Q: What does PBEsol give for Al4SbPAs2 (Pm)?
A: The longitudinal speed of sound in a polycrystal is 5.755 km/s, the transverse speed of sound in a polycrystal is 3.221 km/s and the elastic Debye temperature is 371.3 K.

Task: estimate the PBEsol result for ordered Zn0.25Hg0.75Se (P-43m).
Answer: longitudinal speed of sound in a polycrystal 3.191 km/s, transverse speed of sound in a polycrystal 1.490 km/s and elastic Debye temperature 166.3 K

Task: estimate the MACE-MPA-0 (machine-learned potential) result for V4Co7Ge6 (Im-3m).
Answer: longitudinal speed of sound in a polycrystal 5.894 km/s, transverse speed of sound in a polycrystal 3.189 km/s and elastic Debye temperature 452.8 K

Task: estimate the LDA result for OsPb (P2_13).
Answer: longitudinal speed of sound in a polycrystal 3.376 km/s, transverse speed of sound in a polycrystal 1.238 km/s and elastic Debye temperature 158.3 K

Task: estimate the PBE result for NbMnCoAl (F-43m).
Answer: longitudinal speed of sound in a polycrystal 6.921 km/s, transverse speed of sound in a polycrystal 3.902 km/s and elastic Debye temperature 547.5 K

Task: estimate the MACE-MPA-0 (machine-learned potential) result for SrBr2 (strontium dibromide) (Fm-3m) (on the lattice of SrCl2).
Answer: longitudinal speed of sound in a polycrystal 4.382 km/s, transverse speed of sound in a polycrystal 1.947 km/s and elastic Debye temperature 213.0 K

Q: What does MACE-MPA-0 (machine-learned potential) give for MnPtAgPb (F-43m)?
A: The longitudinal speed of sound in a polycrystal is 2.938 km/s, the transverse speed of sound in a polycrystal is 0.892 km/s and the elastic Debye temperature is 114.2 K.

Q: What does PET-OMAD-S (machine-learned potential) give for HfOS (hafnium oxysulfide) (P2_13)?
A: The longitudinal speed of sound in a polycrystal is 5.098 km/s, the transverse speed of sound in a polycrystal is 2.610 km/s and the elastic Debye temperature is 353.9 K.

Q: What does PET-OMat-S (machine-learned potential) give for Fe3Ag (Pm-3m)?
A: The longitudinal speed of sound in a polycrystal is 4.412 km/s, the transverse speed of sound in a polycrystal is 1.855 km/s and the elastic Debye temperature is 262.9 K.

Q: What does SevenNet-l3i5 (machine-learned potential) give for CaF2-type nickel disilicide?
A: The longitudinal speed of sound in a polycrystal is 6.120 km/s, the transverse speed of sound in a polycrystal is 1.901 km/s and the elastic Debye temperature is 271.5 K.

Task: estimate the WC result for Cu (Fm-3m) (remark: doubtful).
Answer: longitudinal speed of sound in a polycrystal 5.265 km/s, transverse speed of sound in a polycrystal 2.513 km/s and elastic Debye temperature 374.2 K
In the lab, it shows a longitudinal speed of sound of 4.76 km/s (293 K, ultrasonic), a transverse speed of sound of 2.27 km/s (298 K) and a Debye temperature of 343 K (compiled low-temperature limit).

Q: What does PET-OMat-S (machine-learned potential) give for NiPdSi (F-43m) (on the lattice of PtPdSi)?
A: The longitudinal speed of sound in a polycrystal is 4.245 km/s, the transverse speed of sound in a polycrystal is 1.849 km/s and the elastic Debye temperature is 248.3 K.

Task: estimate the PBE result for Sc3BTl (Pm-3m) (remark: doubtful: differences from other cells or methods may come from unequal k-meshes, smearings or other settings).
Answer: longitudinal speed of sound in a polycrystal 5.143 km/s, transverse speed of sound in a polycrystal 3.103 km/s and elastic Debye temperature 372.3 K

Task: estimate the rev-vdW-DF2 result for half-Heusler YAuSn (F-43m).
Answer: longitudinal speed of sound in a polycrystal 3.974 km/s, transverse speed of sound in a polycrystal 2.184 km/s and elastic Debye temperature 246.8 K

Task: estimate the MACE-MPA-0 (machine-learned potential) result for VMn2Tl (Fm-3m).
Answer: longitudinal speed of sound in a polycrystal 4.198 km/s, transverse speed of sound in a polycrystal 2.259 km/s and elastic Debye temperature 302.7 K

Q: What does SevenNet-0 (machine-learned potential) give for LiCoGa2 (Fm-3m)?
A: The longitudinal speed of sound in a polycrystal is 4.398 km/s, the transverse speed of sound in a polycrystal is 1.645 km/s and the elastic Debye temperature is 238.1 K.

Q: What does r²SCAN+D3(BJ) give for B1 zinc(II) selenide?
A: The longitudinal speed of sound in a polycrystal is 4.705 km/s, the transverse speed of sound in a polycrystal is 2.608 km/s and the elastic Debye temperature is 327.6 K.
In experiments on ZnSe (F-43m), the longitudinal speed of sound is 4.37 km/s, the transverse speed of sound is 2.46 km/s and the Debye temperature is 273 K (from elastic constants, from measured elastic constants).

Q: What does PBEsol give for ScInAlN3 (P3m1) (P3m1 order with 25% unlike pairs)?
A: The longitudinal speed of sound in a polycrystal is 8.042 km/s, the transverse speed of sound in a polycrystal is 4.642 km/s and the elastic Debye temperature is 696.9 K.

Task: estimate the CHGNet 0.3.0 (machine-learned potential) result for Co (Fm-3m).
Answer: longitudinal speed of sound in a polycrystal 4.472 km/s, transverse speed of sound in a polycrystal 2.244 km/s and elastic Debye temperature 339.4 K
When it is measured, the Debye temperature is 410 K (cubic). When Co (hcp, P63/mmc) is measured, the longitudinal speed of sound is 5798 m/s, or 5.798 km/s (polycrystal) and the transverse speed of sound is 3037 m/s (polycrystal).

Q: What does SevenNet-0+D3(BJ) (machine-learned potential) give for Zn4SnSiO8 (F-43m)?
A: The longitudinal speed of sound in a polycrystal is 6.188 km/s, the transverse speed of sound in a polycrystal is 2.704 km/s and the elastic Debye temperature is 410.4 K.

Task: estimate the PET-OMat-S (machine-learned potential) result for CsCl-type AgLa.
Answer: longitudinal speed of sound in a polycrystal 3.178 km/s, transverse speed of sound in a polycrystal 1.619 km/s and elastic Debye temperature 177.5 K
In the lab, it shows a Debye temperature of 125 K (cubic, calorimetric).

Task: estimate the PBE result for NaBaIn3P4 (P-43m) (remark: doubtful).
Answer: longitudinal speed of sound in a polycrystal 3.541 km/s, transverse speed of sound in a polycrystal 1.245 km/s and elastic Debye temperature 135.9 K

Task: estimate the PET-OMAD-S (machine-learned potential) result for Sr6N2BiP (Fm-3m).
Answer: longitudinal speed of sound in a polycrystal 4.500 km/s, transverse speed of sound in a polycrystal 2.946 km/s and elastic Debye temperature 323.0 K

Task: estimate the PET-OMat-S (machine-learned potential) result for NiS (Fm-3m).
Answer: longitudinal speed of sound in a polycrystal 5.529 km/s, transverse speed of sound in a polycrystal 2.693 km/s and elastic Debye temperature 381.2 K
Experimentally, NiS (phase not stated) has a Debye temperature of 287 K (calorimetric, from heat capacity near 40 K, apparently counted per formula unit rather than per atom).